First-principles data

Y3RuAl3Si2 in P-62m | SevenNet-0 (machine-learned potential) | Hill-averaged shear modulus G_H 25.44 GPa | aggregate Young's modulus Y (VRH) 69.81 GPa | stiffness matrix element C11 110.2 GPa | stiffness matrix element C12 75.43 GPa | stiffness matrix element C13 76.90 GPa | stiffness matrix element C33 150.1 GPa
CoNiZnGa in I-4m2 | GGA-PBEsol | heat of formation -0.3 eV per atom
NaBaSrO6I in F-43m | HSE06+BSE | lowest direct exciton binding energy 1.143 eV | refractive index at 589 nm including excitonic effects 1.890
CaCu2SiTe4 in I-42m | HSEsol | lowest Γ-point phonon frequency excluding acoustic modes (imaginary reported as negative) 25.05 1/cm
NaGdSe2 in R-3m, under biaxial strain of -0.8% in the (0001) plane | r²SCAN | V/N 26 Å³/atom
ScTiP2 in R-3m | MACE-MPA-0 (machine-learned potential) | V/N 17 Å³/atom
anatase-type SnO2 | GGA-PBEsol | V/N 14 Å³/atom; vs experiment: SnO2 (P42/mnm): volume = 11.92 Å³/atom (diffraction)
InAl3Sb2P2 in P3m1 | HSE | stiffness matrix element C13 32.02 GPa | stiffness matrix element C33 139.4 GPa | stiffness matrix element C44 28.62 GPa | isotropic Poisson ratio (VRH) 0.269 | Vickers hardness H_V from an empirical formula 5.361 GPa | polycrystalline longitudinal sound velocity 5.299 km s⁻¹
CaHfSb2 in R3m | AM05 | electronic DOS in a window of about ±0.2 eV centered on the Fermi energy 0.273 states/eV per atom | ⟨v_F⟩ 6.032 10⁵ m/s | Hill-averaged shear modulus G_H 27.12 GPa | aggregate Young's modulus Y (VRH) 70.76 GPa | stiffness matrix element C11 86.28 GPa | stiffness matrix element C12 39.78 GPa
Ga2TeS in P63mc | rVV10 | incompressibility 30 GPa
NiTi in P21/m | r²SCAN (remark: without LO-TO splitting) | maximum zone-center phonon frequency (no LO-TO splitting) 257 1/cm
rutile-type ZrO2 in P42/mnm | HSE | V/N 13 Å³/atom; vs experiment: ZrO2 (P21/c): volume = 11.70 Å³/atom (diffraction)
ordered SnS0.4Te0.6 in Cm, under biaxial strain of -1% in the (001) plane | SevenNet-0 (machine-learned potential) (remark: doubtful: it relaxed to a cell whose proportions differ from the given one's by over 8%; without LO-TO splitting) | maximum zone-center phonon frequency (no LO-TO splitting) 173 1/cm
YZnSn2 in P4/nmm, under biaxial strain of -1% in the (001) plane | r²SCAN (remark: without LO-TO splitting) | maximum zone-center phonon frequency (no LO-TO splitting) 186 1/cm
WZrGe2 in P-6m2 | GGA-PBEsol | lowest Γ-point phonon frequency excluding acoustic modes (imaginary reported as negative) 113.7 1/cm | phonon-limited basal-plane resistivity at 300 K 15.84 micro-ohm cm | 300 K lattice-scattering resistivity along c 34.08 micro-ohm cm | electron-phonon interaction constant lambda 0.392 | electron MFP at 300 K 8.344 nm
MoRhNi in P63/mmc | DFT-LDA | calculated bandgap energy 0.0 eV
AgCuAl2O4 in P-6m2, under biaxial strain of -0.5% in the (0001) plane | rMS-RPBEl | V/N 11 Å³/atom
HgZn2Te3 in P3m1, [1-100], [11-20] shear strain component = +2.4% | PET-OMAD-S (machine-learned potential) | lowest Γ-point phonon frequency excluding acoustic modes (imaginary reported as negative) 22.54 1/cm
In3BPSb3 in R3m | PET-OMat-S (machine-learned potential) | lowest Γ-point phonon frequency excluding acoustic modes (imaginary reported as negative) 29.34 1/cm
Na2Ti2O5 in C2/m | GGA-PBEsol | heat of formation -2.7 eV per atom; vs experiment: Na2Ti2O5 (orthorhombic): formation enthalpy = -2513.7 kJ/mol, or -2.8948 eV/atom (298 K)
Ga2SeTe2 in Cm | r²SCAN | average ε_∞ 8.179 | zero-frequency electronic refractive index (directional average) 2.860
SiO2 in Ibam | PET-OMAD-S (machine-learned potential) | V/N 13 Å³/atom; vs experiment: SiO2 (P3121): volume = 12.62 Å³/atom (diffraction)
Ti2Ag3 in C2/m | HSE | heat of formation 0.1 eV per atom
FePdPt2 in P4/mmm, +1.5% uniaxial strain parallel to [110] | N12 | electronic DOS in a window of about ±0.2 eV centered on the Fermi energy 1.149 states/eV per atom | ⟨v_F⟩ 2.688 10⁵ m/s | largest atomic spin magnetic moment 3.036 μ_B | ΔE vs. the undeformed cell 2.269 meV atom⁻¹ | tension-positive uniaxial stress 3.324 GPa